Computed values

Calculations on a 2D slab of beta-InSe (2 layers) with PBE+D3(BJ) yield an E_vac − E_CBM of 4.59 eV. In the lab, InSe (layered, R3m) shows an electron affinity of 4.45 eV (few layers). Calculations on the (010) surface of In2GaAlN4 [Cm] (5.0 Å film) with PET-OMat-S (machine-learned potential) yield a surface energy per unit area of 1.50 J m⁻².